Within rev-vdW-DF2, Pd2SnSi (Pmn21) is found to have a DOS within ~0.2 eV of E_F of 0.269 states/eV per atom.
Within PBE, AuGaPAs (Pmm2) is found to have a volume of 23 Å³ per atom.
Within LDA, monoclinic Fe3Ni3Se8 (iron nickel selenide) (C2/m, No. 12) (under biaxial strain of -1.5% in the (001) plane) is found to have a lattice parameter a of 11.35 Å, a cell parameter along the b axis of 3.465 Å, a unit-cell edge length c of 11.94 Å, a D_calc of 7.763 g/cm3, a mean nearest-neighbour (NN) spacing of 2.317 Å and a shortest center-to-vertex distance in the Se coordination polyhedron of 2.281 Å.
CoAuCuIn (F-43m) (-3.6% biaxial strain in the (110) plane) was studied in LDA (remark: doubtful), where its average in-plane stress (tensile positive) equals -12.92 GPa.
KMgSb (P4/nmm) (-1.5% biaxial strain in the (001) plane) was studied in LDA, where its electron band mass equals 0.28 m_0.
Within PBEsol, orthorhombic CuZn3Sn2 intermetallic (Pmm2, No. 25) (under biaxial strain of +1% in the (100) plane) is found to have a lattice parameter a of 2.886 Å, a cell parameter along the b axis of 6.318 Å, a unit-cell edge length c of 6.219 Å, a D_calc of 7.280 g/cm3, a mean nearest-neighbour (NN) spacing of 2.590 Å and a shortest center-to-vertex distance in the Cu coordination polyhedron of 2.439 Å.
Within revTPSS, GeSb2Se2Te2 (R-3m) (at 3 GPa) is found to have a DOS within ~0.2 eV of E_F of 0.447 states/eV per atom.
Al3Bi3N8 (P-6) (at 15 GPa) was studied in LDA (remark: doubtful), where its Bi-site bond length averaged over the 4 nearest neighbours equals 2.070 Å.
orthorhombic VNb3P4 (vanadium niobium phosphide) (Pmm2, No. 25) was studied in PBEsol (remark: doubtful), where its DOS within ~0.2 eV of E_F equals 0.289 states/eV per atom.
orthorhombic Ta2NbAl6 intermetallic (C222, No. 21) was studied in PBE, where its D_calc equals 6.715 g/cm3, its mean nearest-neighbour (NN) spacing equals 2.724 Å, its lattice parameter a equals 4.996 Å, its cell parameter along the b axis equals 8.745 Å, its unit-cell edge length c equals 6.982 Å and its Al-site bond length averaged over the 10 nearest neighbours equals 2.840 Å.
Within r²SCAN, Sn4SSeTe2 (P2/m) (+3% biaxial strain in the (001) plane) is found to have a computed band gap E_g of 0.0 eV.
Within PBEsol, purple plague (AuAl2) (Fm-3m, No. 225) is found to have a DOS within ~0.2 eV of E_F of 0.301 states/eV per atom, a ⟨v_F⟩ of 10.96 10⁵ m/s and a melting point of 1209 K. Measurements on AuAl2 (Fm-3m) find a melting point of 1333 K.
monoclinic Hf2Ta3O10 (hafnium tantalum oxide) (C2/m, No. 12) was studied in MACE-MPA-0 (machine-learned potential), where its Voigt–Reuss–Hill shear modulus equals 81.68 GPa, its isotropic Young's modulus in the Voigt–Reuss–Hill (VRH) scheme equals 223.9 GPa, its Hill-averaged Poisson ratio equals 0.371, its v_L (polycrystal) equals 5.996 km/s, its transverse sound velocity v_t of the polycrystalline aggregate equals 2.718 km/s and its elastic Debye temperature θ_D equals 415.2 K.
cubic AlSb ((001) plane strained biaxially by -4.5%, remaining dimensions unchanged) was studied in LDA, where its mean nearest-neighbour (NN) spacing equals 2.575 Å, its shortest center-to-vertex distance in the Sb coordination polyhedron equals 2.575 Å and its distance from Sb to its farthest first-shell neighbor equals 2.575 Å.
Within PBEsol, hexagonal Ni3Al intermetallic (P-6m2, No. 187) is found to have a DOS within ~0.2 eV of E_F of 1.259 states/eV per atom, a ⟨v_F⟩ of 2.217 10⁵ m/s, a spin polarization near E_F of -26.59 %, a max. atomic spin moment m_s of 0.262 μB, a direction-averaged Drude plasma frequency of 4.767 eV and an in-plane Drude plasma frequency of 4.974 eV. In experiments on Ni3Al (cubic Cu3Au type (L1_2), Pm-3m), the ordered moment is 0.075 μB (for Ni, magnetisation).
rhombohedral FeCo2Au4 intermetallic (R-3m, No. 166) was studied in PBE, where its volume equals 15 Å³ per atom.
Within r²SCAN, rock-salt TiN (Fm-3m) (remark: without LO-TO splitting) is found to have a maximum zone-center phonon frequency (no LO-TO splitting) of 525 cm⁻¹.
Within AM05, stannite-type Cu2FeSnSe4 (remark: doubtful: it includes the strain energy of another functional's geometry) is found to have a ΔE_f of -0.2 eV per atom. Measurements on it find a formation enthalpy of -254 kJ/mol (298.15 K, calorimetry of direct synthesis from the elements).
Within LAK, a 2D form of NiClI is found to have a net spin moment of 0.7 Bohr magnetons per atom.
In3GaAl2N6 (P3m1) was studied in PET-OMat-S (machine-learned potential), where its ΔE_f equals -0.5 eV per atom.
orthorhombic PbSiGe2 (Ima2, No. 46) (Ima2 ordering) was studied in PET-OMAD-S (machine-learned potential), where its ΔE_f equals 0.2 eV per atom.
Within PBE+D3(BJ), red HgI2 (under biaxial strain of -2.4% in the (001) plane) is found to have a volume of 39 Å³ per atom. As measured, unstrained HgI2 (P42/nmc) has a volume of 39.46 Å³/atom (diffraction).
AuBiNb2O6 (Pmm2) (-4.5% biaxial strain in the (100) plane) was studied in PET-MAD-S 1.6 (machine-learned potential), where its volume equals 13 Å³ per atom.
Heusler MgNi2In (Fm-3m) was studied in r²SCAN, where its volume equals 14 Å³ per atom.
cubic Sc3GaSi (scandium gallium silicide) (Pm-3m, No. 221) was studied in PBE+rVV10L, where its v_L (polycrystal) equals 5.990 km/s, its transverse sound velocity v_t of the polycrystalline aggregate equals 3.553 km/s and its elastic Debye temperature θ_D equals 404.5 K.
α-AlAsO4 was studied in PBE, where its ΔE_f equals -1.9 eV per atom. When it is measured, the formation enthalpy is -1431.1 kJ/mol (298.15 K).
Within PBEsol, rhombohedral Sn4GeSeTe4 (R3m, No. 160) (constrained to the Pb4GeSeTe4 lattice) is found to have a mean nearest-neighbour (NN) spacing of 3.002 Å and a Sn-site bond length averaged over the 6 nearest neighbours of 3.178 Å.
Within AM05, FeSi-type CoSi is found to have a volume of 10 Å³ per atom.
trigonal CaAgVF6 (calcium silver vanadium fluoride) (P-31c, No. 163) was studied in r²SCAN, where its max. atomic spin moment m_s equals 1.850 μB.
monoclinic GaAl5PSb4As (Pm, No. 6) (under biaxial strain of +0.75% in the (100) plane) was studied in PET-OMat-S (machine-learned potential), where its volume equals 28 Å³ per atom.
ZrTiN2 (P-6m2) (started as P3m1) was studied in r²SCAN, where its D_calc equals 6.412 g/cm3, its mean nearest-neighbour (NN) spacing equals 2.194 Å, its lattice parameter a equals 3.069 Å, its unit-cell edge length c equals 5.305 Å and its shortest Ti nearest-neighbor distance equals 2.175 Å.
Ni4Bi3Sb (P-6m2) was studied in MACE-MPA-0 (machine-learned potential), where its volume equals 19 Å³ per atom.